Calculated properties

- Nb6PtAl (Pm-3): PET-OMAD-S (machine-learned potential) arithmetic mean of the Voigt and Reuss shear moduli 63.61 GPa, aggregate Young's modulus Y (VRH) 168.8 GPa, elastic stiffness c11 289.1 GPa, elastic stiffness c12 99.50 GPa, elastic stiffness c44 48.44 GPa, Poisson's ratio ν_H in the Hill approximation 0.327
- Fe2RhNi5 (Pmmm): SevenNet-0 (machine-learned potential) arithmetic mean of the Voigt and Reuss shear moduli 56.74 GPa, aggregate Young's modulus Y (VRH) 153.6 GPa, Poisson's ratio ν_H in the Hill approximation 0.353, longitudinal wave velocity of the polycrystalline aggregate 5.225 km/s, shear sound speed (polycrystalline) 2.489 km/s, Debye temperature from elastic constants 369.1 K
- GaAs (gallium arsenide): LDA arithmetic mean of the Voigt and Reuss shear moduli 44.41 GPa, aggregate Young's modulus Y (VRH) 111.5 GPa, elastic stiffness c11 116.9 GPa, elastic stiffness c12 55.33 GPa, elastic stiffness c44 56.75 GPa; vs experiment: shear modulus 46.6 GPa, Young's modulus 120 GPa (zincblende), C11 119 GPa (300 K), C12 53.8 GPa (zincblende, 300 K, recommended value), C44 59.4 GPa (zinc blende)
- Li3As (lithium arsenide) (P63/mmc): PET-OMat-S (machine-learned potential) arithmetic mean of the Voigt and Reuss shear moduli 30.96 GPa, aggregate Young's modulus Y (VRH) 71.66 GPa, elastic stiffness c11 88.88 GPa, elastic stiffness c12 18.52 GPa, elastic stiffness c13 0.63 GPa, elastic stiffness c33 96.73 GPa
- Ga4P2AsSb (R3m): PBE arithmetic mean of the Voigt and Reuss shear moduli 37.03 GPa, aggregate Young's modulus Y (VRH) 92.36 GPa, elastic stiffness c11 113.0 GPa, elastic stiffness c12 39.98 GPa, elastic stiffness c13 28.23 GPa, elastic stiffness c33 129.0 GPa
- NaFeHf2O6 (Amm2): CHGNet 0.3.0 (machine-learned potential) (remark: not the ground state) arithmetic mean of the Voigt and Reuss shear moduli 49.90 GPa, aggregate Young's modulus Y (VRH) 133.0 GPa, Poisson's ratio ν_H in the Hill approximation 0.333, longitudinal wave velocity of the polycrystalline aggregate 5.624 km/s, shear sound speed (polycrystalline) 2.813 km/s, Debye temperature from elastic constants 389.8 K
- GeSi6C7 (R3m): PET-OMat-S (machine-learned potential) arithmetic mean of the Voigt and Reuss shear moduli 177.2 GPa, aggregate Young's modulus Y (VRH) 411.6 GPa, elastic stiffness c11 460.4 GPa, elastic stiffness c12 96.25 GPa, elastic stiffness c13 50.10 GPa, elastic stiffness c33 508.6 GPa
- InGa2AlO6 (Cm): MACE-MPA-0 (machine-learned potential) arithmetic mean of the Voigt and Reuss shear moduli 64.21 GPa, aggregate Young's modulus Y (VRH) 167.3 GPa, Poisson's ratio ν_H in the Hill approximation 0.302, longitudinal wave velocity of the polycrystalline aggregate 6.478 km/s, shear sound speed (polycrystalline) 3.447 km/s, Debye temperature from elastic constants 506.7 K
- ScPb2TaO6 (C2/m): PET-OMat-S (machine-learned potential) arithmetic mean of the Voigt and Reuss shear moduli 70.69 GPa, aggregate Young's modulus Y (VRH) 183.7 GPa, Poisson's ratio ν_H in the Hill approximation 0.299, longitudinal wave velocity of the polycrystalline aggregate 5.258 km/s, shear sound speed (polycrystalline) 2.815 km/s, Debye temperature from elastic constants 391.1 K
- Fe3IrPt3Ni (P2/m): MACE-MPA-0 (machine-learned potential) arithmetic mean of the Voigt and Reuss shear moduli 100.2 GPa, aggregate Young's modulus Y (VRH) 261.6 GPa, Poisson's ratio ν_H in the Hill approximation 0.306, longitudinal wave velocity of the polycrystalline aggregate 4.891 km/s, shear sound speed (polycrystalline) 2.586 km/s, Debye temperature from elastic constants 357.8 K
- K2PtCl6-type rubidium hexachlorotitanate: r²SCAN arithmetic mean of the Voigt and Reuss shear moduli 8.35 GPa, aggregate Young's modulus Y (VRH) 21.24 GPa, elastic stiffness c11 23.20 GPa, elastic stiffness c12 11.68 GPa, elastic stiffness c44 10.71 GPa
- YCl3 (yttrium chloride) (Pm-3m): PBEsol arithmetic mean of the Voigt and Reuss shear moduli 17.49 GPa, aggregate Young's modulus Y (VRH) 45.70 GPa, elastic stiffness c11 105.4 GPa, elastic stiffness c12 6.30 GPa, elastic stiffness c44 7.15 GPa
- InN (indium nitride) (F-43m): PBEsol arithmetic mean of the Voigt and Reuss shear moduli 52.86 GPa, aggregate Young's modulus Y (VRH) 140.4 GPa, elastic stiffness c11 173.2 GPa, elastic stiffness c12 117.3 GPa, elastic stiffness c44 80.87 GPa, Poisson's ratio ν_H in the Hill approximation 0.328
- C3Si (P-4m2): PBEsol arithmetic mean of the Voigt and Reuss shear moduli 263.9 GPa, aggregate Young's modulus Y (VRH) 607.1 GPa, elastic stiffness c11 655.4 GPa, elastic stiffness c12 25.28 GPa, elastic stiffness c13 143.5 GPa
- Pb3HfTi2O9 (Cm): MACE-MPA-0+D3(BJ) (machine-learned potential) arithmetic mean of the Voigt and Reuss shear moduli 30.10 GPa, aggregate Young's modulus Y (VRH) 82.00 GPa, Poisson's ratio ν_H in the Hill approximation 0.362, longitudinal wave velocity of the polycrystalline aggregate 4.012 km/s, shear sound speed (polycrystalline) 1.865 km/s, Debye temperature from elastic constants 263.9 K
- orthorhombic tridymite (silica) (C2221): PBE arithmetic mean of the Voigt and Reuss shear moduli 27.22 GPa, aggregate Young's modulus Y (VRH) 58.60 GPa; vs experiment: SiO2 (amorphous): shear modulus 31.4 GPa (296 K); SiO2 (amorphous, vitreous): Young's modulus 73 GPa (298 K)
- CuAu-ordered Ga2AsSb (P-4m2): r²SCAN arithmetic mean of the Voigt and Reuss shear moduli 39.80 GPa, aggregate Young's modulus Y (VRH) 98.48 GPa, elastic stiffness c11 122.2 GPa, elastic stiffness c12 21.37 GPa, elastic stiffness c13 43.50 GPa
- hcp titanium: GFN1-xTB (tight binding) arithmetic mean of the Voigt and Reuss shear moduli 55.90 GPa, aggregate Young's modulus Y (VRH) 149.4 GPa, elastic stiffness c11 242.5 GPa, elastic stiffness c12 119.1 GPa, elastic stiffness c13 106.1 GPa, elastic stiffness c33 227.7 GPa; vs experiment: shear modulus 44 GPa (alpha, hcp, commercially pure), Young's modulus 116 GPa (ultrasonic pulse-echo), C11 162.4 GPa (single crystal, 300 K), C12 92 GPa (hcp), C13 69 GPa (α, hexagonal close-packed, single crystal, 298 K, adiabatic), C33 181 GPa (hcp)
- BaTi2SnO6 (Fm-3m): SevenNet-0 (machine-learned potential) arithmetic mean of the Voigt and Reuss shear moduli 89.53 GPa, aggregate Young's modulus Y (VRH) 226.9 GPa, elastic stiffness c11 270.5 GPa, elastic stiffness c12 108.7 GPa, elastic stiffness c44 95.80 GPa
- PbTiBr6 (P312): rev-vdW-DF2 arithmetic mean of the Voigt and Reuss shear moduli 4.38 GPa, aggregate Young's modulus Y (VRH) 11.65 GPa, elastic stiffness c11 23.11 GPa, elastic stiffness c12 12.64 GPa, elastic stiffness c13 2.79 GPa
- RuRhGa2 (Fm-3m), at the lattice parameters of RuCoGa2: PET-OMAD-S (machine-learned potential) arithmetic mean of the Voigt and Reuss shear moduli 123.3 GPa, aggregate Young's modulus Y (VRH) 323.4 GPa, elastic stiffness c11 429.9 GPa, elastic stiffness c12 213.1 GPa, elastic stiffness c44 134.4 GPa, Poisson's ratio ν_H in the Hill approximation 0.311
- Ta2NbCrV2C4 (Pm): MACE-MPA-0 (machine-learned potential) arithmetic mean of the Voigt and Reuss shear moduli 120.3 GPa, aggregate Young's modulus Y (VRH) 314.5 GPa, Poisson's ratio ν_H in the Hill approximation 0.307, longitudinal wave velocity of the polycrystalline aggregate 6.704 km/s, shear sound speed (polycrystalline) 3.539 km/s, Debye temperature from elastic constants 524.1 K
- Cd2AsI (P3m1): PBE+D3(BJ) (remark: doubtful) arithmetic mean of the Voigt and Reuss shear moduli 5.40 GPa, aggregate Young's modulus Y (VRH) 15.19 GPa, elastic stiffness c11 52.36 GPa, elastic stiffness c12 40.09 GPa, elastic stiffness c13 9.67 GPa, elastic stiffness c33 36.01 GPa
- ScBi2AlO6 (R3): SevenNet-l3i5 (machine-learned potential) arithmetic mean of the Voigt and Reuss shear moduli 55.18 GPa, aggregate Young's modulus Y (VRH) 141.4 GPa, elastic stiffness c11 220.5 GPa, elastic stiffness c12 106.8 GPa, elastic stiffness c13 47.80 GPa, elastic stiffness c33 156.7 GPa